WTiO4 (Cmmm), +2.4% uniaxial strain along [001], other dimensions held
functional: PBE
electronic DOS in a window of about ±0.2 eV centered on the Fermi energy: 0.690 states/eV per atom
strain energy per atom: 6.900 meV/atom
uniaxial tensile stress (negative in compression): 8.425 GPa

tantalum niobium nitride (Ta<sub>2</sub>NbN<sub>3</sub>) (R32), biaxially strained by -1.6% in the (10-10) plane
functional: r2SCAN
remark: without LO-TO splitting
ω<sub>max</sub>(Γ): 611 cm-1

AlIn2GaAs4 (P-42m), -0.8% uniaxial strain along [001]
functional: HSE06@PBE
calculated E<sub>g</sub>^dir: 1.008 eV

ordered YSc<sub>0.5</sub>In<sub>0.5</sub>N<sub>2</sub> (Pmmm), +4.5% [100]/[010] shear strain
functional: PBE
electron band mass: 0.19 m0

ordered Cs<sub>0.5</sub>Rb<sub>0.5</sub>Os<sub>2</sub>O<sub>6</sub> (I-4m2), biaxially strained by -2% in the (001) plane
functional: PBEsol
unit cell dimension a: 7.014 angstrom
c: 10.27 angstrom
volumetric mass density: 7.702 g/cm3
nearest-neighbor distance averaged over all atoms: 2.012 angstrom
minimum distance from O to its nearest neighbors: 1.854 angstrom
out-of-plane strain normal to (001): 1.565 %

NiPdGeSi (Pmn2<sub>1</sub>)
functional: revPBE
E<sub>f</sub>: -0.3 eV atom⁻¹

CuCo2CrO4 (C2/m), -0.5% biaxial strain in the (001) plane
functional: LDA
electronic DOS in a window of about ±0.2 eV centered on the Fermi energy: 0.282 states/eV per atom
DOS spin polarization near E<sub>F</sub>: 9.66 %
largest single-site spin moment (m<sub>max</sub>): 3.364 Bohr magnetons

α-silicon nitride, biaxially strained by -0.75% in the (0001) plane
functional: GFN1-xTB (tight binding)
remark: doubtful
hole eff. mass (directional harmonic avg.): 2.518 m0

indium monotelluride, two-dimensional crystal
functional: LDA
electron affinity χ: 4.4 eV

barium calcium titanium oxide (BaCa<sub>2</sub>Ti<sub>3</sub>O<sub>9</sub>) (Cmmm), under 6 GPa pressure
functional: r2SCAN
unit cell dimension a: 5.483 angstrom
b: 16.37 angstrom
c: 3.865 angstrom
volumetric mass density: 4.835 g/cm3
nearest-neighbor distance averaged over all atoms: 2.073 angstrom
minimum distance from O to its nearest neighbors: 1.906 angstrom

tin(IV) fluoride (I4/mmm), biaxially strained by +1.6% in the (001) plane
functional: rev-vdW-DF2
average volume per atom: 14 Å³/atom
experiment: unstrained SnF4 (I4/mmm): volume = 13.01 Å³/atom (diffraction)

PtNi3 (Pmmm), +1.6% uniaxial strain along [010]
functional: LDA
electronic DOS in a window of about ±0.2 eV centered on the Fermi energy: 1.684 states/eV per atom
DOS spin polarization near E<sub>F</sub>: -63.71 %
largest single-site spin moment (m<sub>max</sub>): 0.665 Bohr magnetons

half-Heusler lithium zinc nitride, under biaxial strain of +1.6% in the (110) plane, other dimensions fixed
functional: PBE
calculated E<sub>g</sub>^dir: 0.540 eV
experiment: unstrained LiZnN (F-43m): band gap = 1.91 eV (at an unstated temperature)

Ti<sub>6</sub>V<sub>13</sub>Ga<sub>7</sub> intermetallic (R-3m)
functional: PBE
largest single-site spin moment (m<sub>max</sub>): 0.000 Bohr magnetons

ordered Zr<sub>0.5</sub>Ti<sub>0.5</sub>PdSi<sub>2</sub> (Pm)
functional: PBEsol
electronic DOS in a window of about ±0.2 eV centered on the Fermi energy: 0.305 states/eV per atom

Ag4SrCS (P-6m2)
functional: PBE+D3(BJ)
remark: doubtful: it includes the strain energy of another functional's geometry
E<sub>f</sub>: 0.5 eV atom⁻¹

Li<sub>4</sub>PbSe<sub>2</sub>I<sub>2</sub> (P4/mmm)
functional: PBE+SOC
remark: doubtful: it includes the strain energy of another functional's geometry
E<sub>f</sub>: -1.0 eV atom⁻¹

ordered AlAs<sub>0.5</sub>Sb<sub>0.5</sub> (Ima2)
functional: PBEsol
average volume per atom: 26 Å³/atom

Ge<sub>5</sub>Si<sub>7</sub> (Cm), biaxially strained by -0.5% in the (001) plane
functional: GFN1-xTB (tight binding)
remark: doubtful: the gap is so narrow that the bands may be inverted
electron band mass: 0.28 m0

HfNbTi2O8 (Pmmm), at 4 GPa
functional: r2SCAN
unit cell dimension a: 3.038 angstrom
b: 6.610 angstrom
c: 6.639 angstrom
volumetric mass density: 6.167 g/cm3
nearest-neighbor distance averaged over all atoms: 1.980 angstrom
minimum distance from Hf to its nearest neighbors: 2.043 angstrom

CGeSi<sub>14</sub> (P-42m)
functional: HSE06@PBE
calculated E<sub>g</sub>^dir: 0.885 eV

Ho4Ni13C4 (Cmmm)
functional: PBE
average volume per atom: 13 Å³/atom

NbMoPt6 (P-6m2), +2% uniaxial strain along [0001]
functional: rev-vdW-DF2
average volume per atom: 16 Å³/atom

lead zirconium ruthenium oxide (Pb<sub>2</sub>ZrRuO<sub>6</sub>) (P4mm)
functional: HSE06
calculated band gap: 0.0 eV

strontium aluminum hafnium oxide (SrAl<sub>2</sub>HfO<sub>6</sub>) (Imm2)
functional: GW (G0W0@PBE)
calculated E<sub>g</sub>^dir: 5.992 eV

Mo2S3Se (P3m1), +1% uniaxial strain along [1-100], other dimensions held
functional: HSE06@PBE
calculated band gap: 1.2 eV
experiment: Mo2S3Se (alloy, P63/mmc): optical gap = 1.79 eV (1 layer, photoluminescence)

W3MoGeSi7 (Pm), -1% biaxial strain in the (010) plane
functional: PBEsol
average volume per atom: 13 Å³/atom

cubic lead hafnate (Pm-3m), under 5 GPa pressure
functional: PBEsol
unit cell dimension a: 4.082 angstrom
volumetric mass density: 10.59 g/cm3
nearest-neighbor distance averaged over all atoms: 2.210 angstrom
mean bond length between the Hf site and its 6 nearest neighbours: 2.041 angstrom

WMoO6 (Cmm2), at 9 GPa
functional: r2SCAN
calculated band gap: 1.3 eV

yttrium gallium nitride (YGaN<sub>2</sub>) (P3m1)
functional: PET-MAD-S 1.6 (machine-learned potential)
softest optical mode frequency at q = 0 (negative if unstable): 123.6 cm-1

ferroelectric lithium niobate (R3c)
functional: PBE
unit cell dimension a: 5.186 angstrom
c: 14.01 angstrom
volumetric mass density: 4.516 g/cm3
nearest-neighbor distance averaged over all atoms: 1.924 angstrom
minimum distance from Nb to its nearest neighbors: 1.885 angstrom
longest Nb–neighbour distance in the first coordination sphere: 1.885 angstrom
experiment: a = 5.148 Å (trigonal, single crystal), density = 4.64 g/cm³ (trigonal 3m, single crystal)

tetragonal NaNbO3 (P4/mbm), -0.5% biaxial strain in the (100) plane
functional: PBEsol
remark: doubtful
hole eff. mass (directional harmonic avg.): 1.624 m0